Simulation summary

calcium-ferrite-type CaGa2O4 (Pnma) | r2SCAN meta-GGA | volume: 10.3 A^3/atom [experiment: CaGa2O4 (P21/c): volume = 13.29 Å³/atom (diffraction)]
Ag2CdSnSe2S2 (C2) | HSE06+D3 | volume: 25.2 A^3/atom
BaCoF6 (R-3m) | r²SCAN+U | volume: 13.6 A^3/atom
Li4Sr3Ge2N6 (C2/m) | r2SCAN meta-GGA | volume: 12.9 A^3/atom [experiment: volume = 12.94 Å³/atom (diffraction)]
V4CN (C2/m) | r2SCAN meta-GGA | volume: 10.6 A^3/atom
Na2MgCrF7 (sodium magnesium chromium fluoride) (Imma) | r2SCAN meta-GGA | volume: 12.2 A^3/atom
GdHIF (R-3m) | r2SCAN meta-GGA | volume: 19.7 A^3/atom
InF3 (R-3c) | r2SCAN meta-GGA | volume: 14.8 A^3/atom [experiment: volume = 15.19 Å³/atom (diffraction)]
BaPd2S4 (barium palladium sulfide) (P2_1/m) | r²SCAN+rVV10 | volume: 22.0 A^3/atom
CuAl2S4 (copper aluminum sulfide) (Fd-3m) | r²SCAN+rVV10 | volume: 17.1 A^3/atom
La2YC (lanthanum yttrium carbide) (P-3m1) | r2SCAN meta-GGA | volume: 30.1 A^3/atom
Sc5Si2Sb2 (Cmce) | r²SCAN+rVV10 | volume: 21.3 A^3/atom
ScPt8P2 (scandium platinum phosphide) (C2/m) | r2SCAN meta-GGA | volume: 16.1 A^3/atom
Nd2Pt4Al3 (Cmce) | r2SCAN meta-GGA | volume: 18.5 A^3/atom
dicopper antimonide (P4/nmm) | DFT (PBEsol) | volume: 15.8 A^3/atom [experiment: volume = 16.28 Å³/atom (diffraction)]
CoGa2Al6 (P-1) | r2SCAN meta-GGA | volume: 16.1 A^3/atom